Simulation summary

Calculations on NbSn2S4Se2 (space group Cm) with PET-MAD-S 1.6 (machine-learned potential) (remark: doubtful: it includes the strain energy of another functional's geometry) yield an energy of formation of -0.64 eV/atom.
With PET-OMat-S+D3(BJ) (machine-learned potential), we obtain for Mg₃ZnS₂Se₂ (space group Fmm2) an energy of mixing from Zn2SSe and Mg2SSe in the P-4m2 structure of 8.546 meV/atom.
With HSE06@PBE, we obtain for a 2D form of MoSSe (space group P3̄m1) (2L) an electron affinity of 4.24 eV.
Calculations on aluminum indium gallium antimonide (Al₂InGaSb₄) (space group P4̄2m) with revPBE+D3(BJ) (remark: doubtful: it includes the strain energy of another functional's geometry) yield an energy of mixing from Al3InSb4 and InGa3Sb4 in the P-43m structure of 1.872 meV/atom.
With HSE06, we obtain for wurtzite gallium phosphide (space group P6₃mc) a theoretical widest gap near the Fermi level of 2.191 eV and a theoretical gap between filled and empty levels of 2.191 eV. In the lab, GaP (P63mc) shows a band gap of 2.19 eV (nanostructure, film, 10 K, photoluminescence excitation).
With HSE06, we obtain for ordered In₀.₅Ga₀.₅Se (space group P3̄m1) a theoretical band gap of 1.24 eV.
Calculations on LuScGeSiO₇ (space group P1) with MACE-MPA-0 (machine-learned potential) yield a volume of 12.7 Å³/atom.
With GGA-PBE, we obtain for neutral Vac_O (site 2 of 4) in vanadium tantalum niobium oxide (VTa₂NbO₈) (space group Cmm2) (24 atoms per supercell) a density of states within about 0.4 eV of the Fermi level of 0.434 states/eV per atom, a spin polarisation near the Fermi level of 35.59 %, a net spin moment of the cell of 5.927 μB and a largest spin moment on one atom of 2.212 μB.
With GGA-PBE, we obtain for ordered Sn₀.₅Ge₀.₂₅Si₀.₂₅ (space group P3m1) a lattice constant a of 4.283 Å and a lattice constant c of 7.257 Å.
With PBE+D3(BJ), we obtain for zinc-blende aluminum antimonide a volume of 29.3 Å³/atom. Experimentally, AlSb (F-43m) has a volume of 28.86 Å³/atom (diffraction).
With optB88-vdW, we obtain for TiF2Cl2 (space group Cmmm) a theoretical band gap of 1.08 eV.
Calculations on TiNbRu2 (space group P4/mmm) with GGA-PBE yield a lattice constant a of 3.090 Å and a lattice constant c of 6.381 Å.
With SevenNet-l3i5 (machine-learned potential), we obtain for C_N (next to 3 Ga and 1 Sc) in gallium scandium nitride (Ga₂ScN₃) (space group P6₃mc) (substituted fraction x = 1/24) a substitution energy of 2.76 eV.
Calculations on the Co-Ru-Cu-Al compound CoRuCu₂Al₈ (space group I4/mmm) with r²SCAN yield a density of states within about 0.4 eV of the Fermi level of 0.488 states/eV per atom.
Calculations on magnesium cadmium zinc oxide (MgCd₂ZnO₄) (space group Amm2) with r2SCAN+rVV10 yield a bulk modulus of 114 GPa.
With GGA-PBEsol, we obtain for the (100) surface of Pd2GeSi (space group Pmn21) (8.7 Å film) a work function of 4.66 eV.
With GGA-PBE, we obtain for a 2D form of tin cadmium oxide (SnCdO₂) (remark: doubtful) an electron affinity of 3.51 eV.
With GGA-PBEsol, we obtain for Nb₂W₃C₂N₃ (space group P3m1) a density of states within about 0.4 eV of the Fermi level of 0.289 states/eV per atom.
With SevenNet-l3i5 (machine-learned potential), we obtain for neutral V_Al in In₂AlNP₂ (space group P3m1) (24-atom simulation cell, with respect to the elemental phases) a defect formation energy of 2.08 eV.
Calculations on B_Si in Si₄Ge₃C (space group P4̄3m) (substituted fraction x = 1/16) with SCAN (remark: doubtful) yield a density of states within about 0.4 eV of the Fermi level of 0.151 states/eV per atom.
Calculations on Mo2WSn6 (space group C222) with r2SCAN+rVV10 (remark: doubtful: the gap is so narrow that the bands may be inverted) yield a mean electron mass of 0.48 m_e.
With GGA-PBEsol, we obtain for a (0001)-oriented ε-manganese surface (16.1-Å-thick slab) (remark: doubtful) a work function of 5.07 eV. Experiment gives Mn (bcc) a work function of 4.1 eV.
With GGA-PBE, we obtain for B1 zirconium nitride an energy of formation of -1.76 eV/atom. Experiment gives ZrN (Fm-3m) a formation enthalpy of -365.5 kJ/mol, or -1.894 eV/atom (B1).
With GGA-PBEsol, we obtain for a (11-20) film of BeZrB (about 8 Å thick (on the ordered crystal's own axes)) a density of states within about 0.2 eV of the Fermi level of 0.489 states/eV per atom.